Calculated properties

| crystal | symmetry | case | functional | remark | result | lab value |
|---|---|---|---|---|---|---|
| H1 Ni1 | No. 225 | (110) face, 9.1 Å thin film | r2SCAN | - | computed electronic band gap 0.00 eV | - |
| Zn6Te5Se | P31m | neutral Zn vacancy (site 3 of 3), 36-atom cell, from the pure elements | PET-OMAD-S (machine-learned potential) | - | energy of formation 2.13 eV | - |
| BN | F-43m | (110) surface, 12.8 Å film | HSE06@PBE | - | EA 3.60 eV | BN (cubic, F-43m): electron affinity -0.3 eV |
| C1 Ge2 Si2 Sn1 | No. 156 | (11-20) face, 7.6 Å thin film | HSEsol | - | ionisation energy 5.01 eV | - |
| B1 YN | - | - | PBE | - | mean atomic volume 14.7 Å³/atom | volume 14.65 Å³/atom (diffraction) |
| Sr | - | (311) film, about 8 Å thick, with Cs for the outermost Sr | PBEsol | - | ⟨d_NN⟩ 4.112 Å; geometric thickness (center to center of the outermost atoms) 9.119 Å; minimum distance d_min from a substitution site to any atom in the rest of the slab 4.640 Å | - |
| wurtzite BP | P63mc | neutral B vacancy, 36-atom cell | PBE+D4 | doubtful: the moment doesn't fit the electron count, so bands are partly filled on this k-mesh | net spin magnetization integrated over the cell 0.704 μB; largest on-site spin moment 0.290 μB | - |
| 2H-SiC | - | ε_biaxial = -0.75%, strain plane (0001) | rSCAN | - | computed widest DOS gap near the Fermi level E_F 2.580 eV; computed energy of the lowest unoccupied state relative to the highest occupied state 2.580 eV | unstrained SiC (2H, P63mc): band gap 3.2 eV |
| Bi1 Sb1 | No. 160 | (11-20) face, 6.7 Å thin film | rSCAN | - | computed min. direct gap 0.319 eV | - |
| Ge1 Hf2 O6 | No. 21 | - | PBEsol | - | m_e* 0.65 m_0 | - |
| C1 W2 | No. 60 | neutral vacant C site, supercell of 24 atoms | PBEsol | - | average outward displacement of the defect's nearest neighbors -0.054 Å; largest atomic shift in the host crystal 0.061 Å | - |
| B1 Ta1 | No. 63 | - | WC | - | N(E) within ~0.2 eV of E_F 0.213 states/eV per atom; average v_F 6.295 10⁵ m/s | - |